Simulation summary

r2SCAN meta-GGA gives Ga$_2$AlPAs$_2$ in Imm2, #44 a theoretical smallest valence-to-conduction band gap at the same k-point of 1.605 eV.
HSE06 hybrid DFT predicts that MgCr2O5 in Cmcm has a volume per atom of 12.4 Å3/atom.
GGA-PBEsol gives NaCuF$_2$ in R$\bar{3}$m, #166 an enthalpy of formation of -1.86 eV per atom.
revPBE0 predicts that SrTe in P6$_3$/mmc, #194 (+2.4% uniaxial deformation along [11$\bar{2}$0]) has a theoretical band-gap energy of 3.26 eV. In experiments on unstrained SrTe (Fm-3m), the smallest direct gap is 3.6 eV (optical spectroscopy).
HSE03 gives HfLiZn in P$\bar{6}$m2, #187 a density of electronic states g(E) within roughly 0.2 eV on either side of the Fermi level of 0.523 states/eV per atom and a ⟨v$_F$⟩ of 4.073 10⁵ m/s.
GGA-PBEsol predicts that In$_2$Ga$_4$PSb$_5$ in P3m1, #156 has a second-order elastic constant C$_{44}$ of 22.21 GPa, a VRH Poisson's ratio of 0.269, a Vickers hardness (empirical model) of 4.216 GPa, a longitudinal wave velocity of the polycrystalline aggregate of 4.014 km s⁻¹, a transverse wave speed c$_T$ in a polycrystalline solid of 2.256 km s⁻¹ and a Debye temperature Θ$_D$ from the average sound velocity of 243.4 K.
GGA-PBEsol predicts that BAlIn$_2$N$_3$P in Amm2, #38 has a volume per atom of 13.2 Å3/atom.
GGA-PBEsol gives CaPb$_3$Ga$_4$O$_{10}$ in P1, #1 an average nearest-neighbor distance around Pb (CN = 7) of 2.596 angstrom.
SOGGA11 predicts that CaSnSeO$_6$ in P312, #149 has a harmonic mean of the directional hole effective masses of 4.390 m₀.
GGA-PBEsol predicts that Ca$_2$Rh$_3$P in R$\bar{3}$m, #166 has a density of electronic states g(E) within roughly 0.2 eV on either side of the Fermi level of 0.511 states/eV per atom, a G$_{VRH}$ of 56.36 GPa, a Hill Young's modulus E$_H$ of 148.8 GPa, a second-order elastic constant C$_{11}$ of 239.9 GPa, a second-order elastic constant C$_{12}$ of 83.82 GPa and a second-order elastic constant C$_{13}$ of 90.85 GPa.
HSE06 hybrid DFT predicts that TiO3 in R-3c (on the lattice of IrO3) has a magnetic moment of 0.50 μB per atom.
PET-OMat-S (machine-learned potential) gives Sr$_2$Si$_3$Ge in Pmm2, #25 a G$_{VRH}$ of 17.06 GPa, a Hill Young's modulus E$_H$ of 45.20 GPa, a VRH Poisson's ratio of 0.325, a longitudinal wave velocity of the polycrystalline aggregate of 4.156 km s⁻¹, a transverse wave speed c$_T$ in a polycrystalline solid of 2.117 km s⁻¹ and a Debye temperature Θ$_D$ from the average sound velocity of 244.3 K.
GGA-PBEsol predicts that BaCuInSi$_2$ in I$\bar{4}$m2, #119 (lattice parameters set to BaCuAlSi$_2$ values) has a density of electronic states g(E) within roughly 0.2 eV on either side of the Fermi level of 0.213 states/eV per atom.
evGW@r2SCAN gives Cs$_2$Cd$_2$SSe$_2$ in C2/m, #12 (-2% biaxial strain parallel to (100)) a theoretical smallest valence-to-conduction band gap at the same k-point of 3.024 eV.
GGA-PBEsol predicts that Na2TlPSe4 in #121 (at 2 GPa) (remark: without LO-TO splitting) has a top zone-centre optical mode of 417 cm^-1.
HSE12 gives V$_6$CN$_2$ in P312, #149 a volume per atom of 10.1 Å3/atom.
DFT-LDA gives half-Heusler TiCoSb in F$\bar{4}$3m, #216 a CBM effective mass of 2.09 m₀.
HSE06 hybrid DFT predicts that VIr$_2$Ni$_2$ in C2/m, #12 has a lowest zone-centre optic mode frequency (negative when imaginary) of 109.5 cm^-1.
r2SCAN meta-GGA gives Hf$_3$NbPd$_2$ in P4mm, #99 a volume per atom of 18.9 Å3/atom.
GGA-PBEsol gives ZnWO4 in P2/c (+1% uniaxial strain along [010]) a theoretical smallest valence-to-conduction band gap at the same k-point of 2.883 eV.
vdW-DF3-opt2 predicts that PtLiAgSb in F$\bar{4}$3m, #216 has a density of electronic states g(E) within roughly 0.2 eV on either side of the Fermi level of 0.291 states/eV per atom and a ⟨v$_F$⟩ of 8.319 10⁵ m/s.
r2SCAN meta-GGA gives Au4AgIn in C2/m (+0.8% uniaxial strain along [001]) a lattice parameter along the a axis of 5.003 angstrom, a cell parameter along the b axis of 8.993 angstrom, a cell length c of 5.029 angstrom, a density ρ of 15.46 g/cc, a ⟨d$_{NN}$⟩ of 2.911 angstrom and a distance from silver to the closest atom in its first coordination shell of 2.913 angstrom.
WC predicts that LiNbRhGa in F$\bar{4}$3m, #216 has an enthalpy of formation of -0.52 eV per atom.
PET-MAD-S 1.6 (machine-learned potential) gives TiTaAgC in R3m, #160 a G$_{VRH}$ of 47.86 GPa, a Hill Young's modulus E$_H$ of 130.0 GPa, a second-order elastic constant C$_{11}$ of 267.3 GPa, a second-order elastic constant C$_{12}$ of 109.5 GPa, a second-order elastic constant C$_{13}$ of 101.3 GPa and a second-order elastic constant C$_{33}$ of 225.2 GPa.
r2SCAN meta-GGA predicts that α-CaF$_2$ (+2% uniaxial deformation along [110]) has a density ρ of 3.197 g/cc, a ⟨d$_{NN}$⟩ of 2.345 angstrom, a distance from calcium to the closest atom in its first coordination shell of 2.345 angstrom, a longest Ca–X distance (X = first-shell neighbor) of 2.379 angstrom and an avg. transverse strain ε$_T$ of -0.590 %. In the lab, unstrained CaF2 (fluorite, Fm-3m) shows a density of 3.1792 g/cm³ (X-ray).
r2SCAN+rVV10 gives Zr$_3$Bi$_2$ in R$\bar{3}$m, #166 (lattice parameters set to Ti$_3$Bi$_2$ values) a density of electronic states g(E) within roughly 0.2 eV on either side of the Fermi level of 0.440 states/eV per atom.
HSEsol gives Al$_2$GaBAs$_4$ in Pmm2, #25 (remark: doubtful) a CBM effective mass of 0.22 m₀.
HSEsol predicts that PbBi$_2$SnO$_6$ in R3, #146 has a theoretical band-gap energy of 3.22 eV.
GGA-PBEsol gives CuAu-ordered GaAlN2 in P-4m2 (at 12 GPa) a lowest zone-centre optic mode frequency (negative when imaginary) of 252.8 cm^-1, an orientation-averaged phonon thermal conductivity at room temperature of 181.9 W/m-K, a lattice thermal conductivity perpendicular to the c axis at room temperature of 198.4 W/m-K, a c-axis phonon thermal conductivity κ$_{ph}$ at room temperature of 149.0 W/m-K and an isotopically pure lattice thermal conductivity κ$_{pure}$ at room temperature, averaged over x, y and z of 200.8 W/m-K.
CHGNet 0.3.0 (machine-learned potential) gives geikielite (MgTiO3) in R-3 (-1.2% uniaxial strain along [1-100]) a volume per atom of 10.5 Å3/atom. Experimentally, unstrained MgTiO3 (R-3) has a volume of 10.25 Å³/atom (diffraction).
GGA-PBEsol gives Rb$_2$K$_2$HgP$_2$ in R$\bar{3}$m, #166 a volume per atom of 37.0 Å3/atom.
r2SCAN meta-GGA gives Fe2Pd4CuPt in Cmmm (at 4 GPa) a magnetic moment of 1.00 μB per atom.